First-principles data

La2PdCu3Ge4 (P-4m2), neutral Ge vacancy (site 2 of 3), 30-atom cell; PBEsol; mean density of states in a window of roughly ±0.4 eV centred on E_F: 0.469 states/eV per atom
cubic RuFe2Ga (F-43m); r2SCAN; mean density of states in a window of roughly ±0.4 eV centred on E_F: 0.710 states/eV per atom; electron spin polarization in an energy window around E_F: -48.34 %; maximum site-projected spin moment: 2.898 μ_B
tetragonal Ti3Mo2Ni (P4/mmm), neutral molybdenum vacancy (V_Mo), 24-atom supercell; HSE06; mean density of states in a window of roughly ±0.4 eV centred on E_F: 0.799 states/eV per atom
MgV2O4 (R3m); r2SCAN; mean density of states in a window of roughly ±0.4 eV centred on E_F: 0.384 states/eV per atom; electron spin polarization in an energy window around E_F: 99.97 %; maximum site-projected spin moment: 1.888 μ_B; vs measured: MgV2O4 (tetragonally distorted spinel, I-4m2): ordered moment = 0.47 μB (for V, neutron diffraction)
trigonal Mo3RuCo2Si3 (P3m1), gallium-on-silicon substitution (Ga_Si) (next to 3 Co, 3 Mo, 1 Ru and 3 Si), 1 in every 12 substituted; mBEEF; mean density of states in a window of roughly ±0.4 eV centred on E_F: 0.545 states/eV per atom
tetragonal ScHfGa6 (P4/mmm), neutral gallium vacancy (V_Ga) (next to 8 Ga, 2 Hf and 2 Sc), 32-atom supercell; HISS (remark: doubtful); mean density of states in a window of roughly ±0.4 eV centred on E_F: 0.256 states/eV per atom
TiFeSi (P-62m); r2SCAN; mean density of states in a window of roughly ±0.4 eV centred on E_F: 0.583 states/eV per atom; electron spin polarization in an energy window around E_F: 16.47 %; maximum site-projected spin moment: 1.320 μ_B
orthorhombic WAlO4 (Cmmm), tin-on-tungsten substitution (Sn_W), 1 in every 4 substituted; r2SCAN-L; mean density of states in a window of roughly ±0.4 eV centred on E_F: 0.010 states/eV per atom
hexagonal ScCu5 (P6/mmm), zinc-on-copper substitution (Zn_Cu) (6-fold site), 1 in every 30 substituted; HSE06; mean density of states in a window of roughly ±0.4 eV centred on E_F: 0.410 states/eV per atom
Co2Pd3Ni (Cm), Cu substituting for Ni, 1 in 6; r2SCAN; mean density of states in a window of roughly ±0.4 eV centred on E_F: 0.854 states/eV per atom; electron spin polarization in an energy window around E_F: -66.00 %; total spin magnetic moment of the cell: 34.06 μ_B; maximum site-projected spin moment: 2.229 μ_B
cubic BaCaZnIn (F-43m), neutral zinc vacancy (V_Zn), 32-atom supercell; optB88-vdW; mean density of states in a window of roughly ±0.4 eV centred on E_F: 0.768 states/eV per atom
hexagonal LaRh6Ge4 (P-6m2), silicon-on-germanium substitution (Si_Ge) (9-fold site), 12.5% Si-doped; PBEsol+SOC; mean density of states in a window of roughly ±0.4 eV centred on E_F: 0.406 states/eV per atom
paramontroseite VO2 (Pnma); LDA; mean density of states in a window of roughly ±0.4 eV centred on E_F: 0.535 states/eV per atom; electron spin polarization in an energy window around E_F: 84.22 %; maximum site-projected spin moment: 1.119 μ_B
monoclinic Hf2V2C3N (C2/m); HISS+SOC; mean density of states in a window of roughly ±0.4 eV centred on E_F: 0.235 states/eV per atom
hexagonal InAu2Sb (P-6m2); WC; mean density of states in a window of roughly ±0.4 eV centred on E_F: 0.361 states/eV per atom
tetragonal YRh4B4 (P42/nmc), aluminum-on-boron substitution (Al_B), 1 in every 16 substituted; MS-B86bl; mean density of states in a window of roughly ±0.4 eV centred on E_F: 0.390 states/eV per atom